Computed values

| Crystal | Space group | measured | Method | Bulk modulus B0 [GPa] |
|---|---|---|---|---|
| cupric chromite (CuCr2O4) | I41/amd | bulk modulus 152 GPa (powder, 300 K, diamond-cell X-ray diffraction in helium) | r2SCAN+U | 188 |
| Mn3Pd12Bi | P4/mmm | - | r²SCAN | 157 |
| CrTi2Te6 | P-3m1 | - | r2SCAN+rVV10 | 35 |
| YCo2GeP | I4mm | - | r²SCAN | 142 |
| YRhGa3 | Pm-3m | - | r²SCAN | 115 |
| La4Pd2Ga5 | P2/m | - | r²SCAN | 64 |
| C14H20FNOS | P21 | - | r2SCAN+rVV10 | 11 |
| Sr2Pd3In6 | P-62m | - | r²SCAN | 62 |